Fe3AlSiGe (Pmma), 2 + 2 superlattice by DFT-r2SCAN -> formation energy -0.08 eV per atom
Ca2LaScCu2Se6 (Pm), 1 + 1 superlattice by DFT-r2SCAN -> formation energy -1.68 eV per atom
GdYIn2Al4 (P4/mmm), 1 + 1 superlattice by DFT-HSE06 -> mean atomic volume 21.1 Å³/atom
Sr3Ca3Sn2O (P-3m1), 2 + 2 superlattice by SOGGA -> calculated band gap 0.00 eV
BaHI (P4/nmm) by DFT-PBEsol -> hole effective mass (harmonic mean over directions) 0.663 m_0
Fe6ScAlN (P4/mmm), 2 + 2 superlattice by DFT-PBEsol -> density of states N(E) averaged over approximately E_F ± 0.4 eV 0.917 states/eV per atom, degree of spin polarisation around E_F -39.18 %, highest spin moment of any atom 2.308 Bohr magnetons
Zr2SiGe3 (Amm2) by BEEF-vdW (remark: doubtful: it includes the strain energy of another functional's geometry) -> formation energy -0.29 eV per atom
K6OS2 (P-3m1) by optB88-vdW -> calculated band gap 1.89 eV
Pd3Al (Pm-3m) by PET-OMat-S (machine-learned potential) -> mean atomic volume 14.9 Å³/atom
CaAu3Ga (I4mm) by MACE-MPA-0 (machine-learned potential) -> mean atomic volume 21.6 Å³/atom [expt.: CaAu3Ga (Pa-3): volume 18.77 Å³/atom (273 K, diffraction)]
W3Au (Pm-3n) by HISS -> density of states N(E) averaged over approximately E_F ± 0.4 eV 0.502 states/eV per atom
Bi2VSbO8 (I-4), 1 + 1 superlattice by TM -> mean atomic volume 13.2 Å³/atom
ordered Ba0.5Sr0.5MgO4 (C2), 2 + 2 superlattice by DFT-HSE06 -> formation energy -1.68 eV per atom
ordered Sc2Zr0.5Ti0.5O (P-3m1), 2 + 2 superlattice by DFT-PBEsol -> density of states N(E) averaged over approximately E_F ± 0.4 eV 0.911 states/eV per atom
Y4Zn2MgAl (P4/mmm), 1 + 1 superlattice by DFT-r2SCAN -> formation energy -0.36 eV per atom
Sb2S2Te, 2D form, two layers, parallel, S over Te by DFT-PBEsol -> valence band maximum below the vacuum level 5.71 eV
Nb3Ru (Cmcm) by optB88-vdW (remark: doubtful: it includes the strain energy of another functional's geometry) -> formation energy -0.21 eV per atom
PdPtTe2 (P-6m2), 4 + 4 superlattice by DFT-PBEsol -> formation energy -0.30 eV per atom
Ca4Zn2Al (R-3m) by DFT-HSE06 -> mean atomic volume 29.1 Å³/atom
ZrSnS4 (I-4) by DFT-PBEsol -> mean atomic volume 27.9 Å³/atom
IrRhCo8 (P2/m), 1 + 1 superlattice by mBEEF -> net magnetic moment μ 1.63 μB/atom
SrH2S2, sheet, two layers, turned 180°, H over S by HSE12s -> calculated band gap 4.87 eV
MgIr2CoC (P4/mmm) by DFT (LDA) (remark: doubtful) -> highest spin moment of any atom 0.000 Bohr magnetons
B2AsP (P-4m2), 2 + 2 superlattice by DFT-r2SCAN -> electron band mass 0.32 m_0
ordered Zr0.5Ti0.5Te0.25S0.25Se1.5 (Pm), 2 + 2 superlattice by r2SCAN+D3(BJ) -> crystal density 5.153 g/cm³, average nearest-neighbor distance 2.601 angstrom, a-axis lattice constant 6.373 angstrom, b lattice parameter 3.677 angstrom, c-axis length 25.08 angstrom, angle between the a and c axes of the conventional cell 90.00 °
BaSr2TeSe2 (Cc) by DFT-HSE06 -> formation energy -2.15 eV per atom
ZrGeO4 (I41/a) by DFT-HSE06 -> median of the optical transition energies 10.60 eV
Fe3Co3Ni2 (P2/m), 1 + 1 superlattice by DFT (LDA) -> net magnetic moment μ 1.55 μB/atom
ordered IrCoSi0.5Ge0.5 (P4mm), 1 + 1 superlattice by v2-sregTM (remark: doubtful: the cells may be in different spin or electronic states, so their differences needn't come from the stated change) -> reflectance at 589 nm 50.28 %, refractive index at 589 nm 3.447, k (589 nm) 2.820, refractive index at 193 nm 2.089, k (193 nm) 2.140
YGe2 (P6/mmm) by RPA@r2SCAN -> formation energy -0.48 eV per atom
Y2BiO2 (I4/mmm) by LAK -> reflectance at 589 nm 1.707 %, refractive index at 193 nm 1.353, k (193 nm) 1.372
ZrSeHI, 2D form, two layers, parallel, Se over H by HSEsol -> calculated band gap 0.89 eV